Simulation summary

Q: What does PBEsol give for a (110) film of HfC (t ≈ 14 Å, outermost Hf atoms replaced with Ta)?
A: The theoretical E_gap is 0.00 eV.

Q: What does HSE06 give for YLuO3 (R32)?
A: The theoretical E_gap is 5.96 eV.

Q: What does rev-vdW-DF2 give for a (100) slab of PtNi2Al3 (Cmmm) (6.2-Å-thick slab)?
A: The theoretical E_gap is 0.00 eV.

Task: estimate the PBEsol result for a (110) slab of L10 TiGa (P4/mmm) (9.8-Å-thick slab).
Answer: theoretical E_gap 0.00 eV

Q: What does r2SCAN give for a (010) slab of Hf3ZrCN (Amm2) (3.8-Å-thick slab)?
A: The theoretical E_gap is 0.00 eV.

Task: estimate the HSE06 result for a sheet of SnGeSe2.
Answer: theoretical E_gap 1.62 eV

Q: What does r2SCAN give for cubic perovskite LaTiO3?
A: The theoretical E_gap is 0.00 eV.
In the lab, LaTiO3 (Pnma) shows a band gap of 0.2 eV (300 K, optical conductivity).

Task: estimate the r2SCAN+D3(BJ) result for Sb3GaS4Te2 (Cm).
Answer: theoretical E_gap 0.81 eV

Q: What does LDA give for a (11-20) slab of InAl2N3 (P3m1) (9.8-Å-thick slab)?
A: The theoretical E_gap is 1.19 eV.

Task: estimate the PBE0 result for xenotime-type ScAsO4.
Answer: theoretical E_gap 6.60 eV

Q: What does HSE06@PBE give for the (110) surface of zinc-blende GaP (F-43m) (7.8 Å film)?
A: The theoretical E_gap is 1.95 eV.
Experimentally, bulk GaP (cubic, F-43m) has a band gap of 2.26 eV (300 K).

Q: What does HSE06@PBE give for Cd3MgZn2O6 (P31m)?
A: The theoretical E_gap is 1.76 eV.